First-principles data

| Crystal | Space group | System | Theory | Remark | Result | experiment |
|---|---|---|---|---|---|---|
| L21 Co2TiSi | - | - | r²SCAN | - | max. atomic moment 1.17 μB; Js 0.50 T; abs((N_↑ − N_↓)/(N_↑ + N_↓)) at EF 100 %; energy by which FM order is favored over the best competing order 145 meV per magnetic atom | saturation moment per atom 0.4725 μB (polycrystal, 2 K, SQUID-VSM saturation magnetization) |
| Cd2SiO4 | Pnma | neutral vacancy on the O sublattice (V_O) | r²SCAN | - | change in net magnetic moment per vacancy 0.00 μB | - |
| ordered Mg0.8Cd0.2Ag | P4/mmm | (215)-oriented surface | r²SCAN | perhaps lowered by a distortion | surface energy γ 1.0 J/m^2 | - |
| MgPd2Sb | Fm-3m | - | r2SCAN+rVV10 | - | bulk modulus K 124 GPa | - |
| Nb3Al | Cmcm | (110)-oriented surface | r²SCAN | - | surface energy γ 2.2 J/m^2 | - |
| BiPtS | P213 | (110)-oriented surface | r²SCAN | - | work function Φ 5.0 eV | - |
| Ba3Ag4Sn4 | Immm | slab: large | r²SCAN | +1.45 eV on another face | E_ads(H) − E_ads(S) (r2SCAN) 2.03 eV | - |
| Re3Ni | Pm-3m | - | r²SCAN | - | theoretical density 18.80 g/cc; energy relative to competing phases 130 meV/atom; cohesive energy per atom 6.81 eV atom⁻¹; DOS(EF) 0.60 per eV per atom | - |
| Cu2BeCl4 | I-42m | - | HSE06 | - | calculated minimum direct energy gap 4.05 eV | - |
| RhSb | Pnma | (011)-oriented surface | RPBE | on (011), next to Rh | RPBE activation energy for H2 dissociation from the gas phase 0.35 eV; transition-state energy ETS for dissociative adsorption of H2 with the RPBE functional 0.35 eV; DFT-RPBE energy of side-by-side H2 dissociation products 0.31 eV | - |
| Te7O6F30 | R-3 | Sn on Te's site | the study of a defect (r2SCAN+rVV10, against HSE06's band edges, with one trapped carrier's self-interaction removed) | - | ΔEf of the defect at midgap under optimal growth conditions for its formation 3.05 eV | - |
| PbAuO2 | P-1 | - | vdW-DF-cx | - | theoretical density 10.75 g/cc; energy relative to competing phases 63 meV/atom | - |
| As2Se2S | Pnma | (101)-oriented surface | r2SCAN+rVV10 | - | surface energy γ 0.2 J/m^2 | - |
| Fe6RhAl | P4/mmm | - | r²SCAN | - | V/N 12 Å³ per atom | - |
| MgAl2GeN4 | Pmn21 | - | HSE06 | - | calculated minimum direct energy gap 4.85 eV | - |
| Ba6GeO8 | Fm-3m | - | r²SCAN | - | V/N 20 Å³ per atom | - |
| CuGaSiSe4 | I-4 | - | the study of doping limits (r2SCAN+rVV10, against HSE06's band edges) | - | p-type doping limit above the VBM 0.18 eV; n-type Fermi-level pinning position below the conduction band edge 1.17 eV | - |
| Be8Si8Sb15As | C2 | - | HSEsol | - | V/N 23 Å³ per atom | - |
| MgPdF6 | R-3 | - | HSE06 | - | calculated electronic band gap 4.2 eV | - |
| zinc-blende CdSe | F-43m | - | derived from HSE06, and from the study of doping limits (r2SCAN+rVV10, against HSE06's band edges) | - | doping-limit window width 2.59 eV | - |
| Cs3InAs2 | Ibam | (141)-oriented surface | r2SCAN+rVV10 | perhaps lowered by a distortion | surface energy γ 0.3 J/m^2 | - |
| Gd3ScO6 | Ia-3 | - | HSE06 | - | calculated electronic band gap 4.9 eV | - |
| HgGa4Sb4Te | R3m | (11-20)-oriented surface | the study of adsorption in HSE06 (starting from r2SCAN+rVV10's structures) | - | O adsorption energy (HSE06) 0.92 eV; S adsorption energy (HSE06) -0.19 eV; oxygen adsorption energy minus sulfur adsorption energy with the HSE06 hybrid functional 1.11 eV | - |
| Sc2S3 | Fddd | - | HSE06 | - | calculated electronic band gap 2.0 eV | optical gap 2.53 eV (at an unstated temperature, by diffuse reflectance, on a powder) |
| Tl9SmTe6 | I4/m | (123)-oriented surface | r2SCAN+rVV10 | - | surface energy γ 0.4 J/m^2 | - |
| GdSeI | Pmmn | - | r²SCAN | - | calculated electronic band gap 2.5 eV | - |
| HfCu5Al7 | Imm2 | - | r²SCAN | - | bulk modulus K 132 GPa | - |
| NbAl31Sb8As24 | R3m | - | r2SCAN+rVV10 | the magnetic order is undecided | max. atomic moment 1.17 μB; Js 0.01 T; energy by which FM order is favored over the best competing order -2 meV per magnetic atom | - |
| Zn2SnGeN4 | I-4 | - | HSE06 | - | calculated minimum direct energy gap 2.08 eV; calculated Eg (with SOC) 2.07 eV; theoretical density 6.35 g/cc; energy relative to competing phases 31 meV/atom | - |
| Li3Ba2NbN4 | C2/c | (10-1)-oriented surface | r2SCAN+rVV10 | - | surface energy γ 0.8 J/m^2 | - |
| Tm4Ir7Ge6 | Im-3m | - | r2SCAN, from the Fermi surface | - | direction-averaged plasma frequency 2.63 eV | - |
| ZrMnSi | Pnma | - | r²SCAN | - | magnetic moment per atom 0.0 μB/atom | - |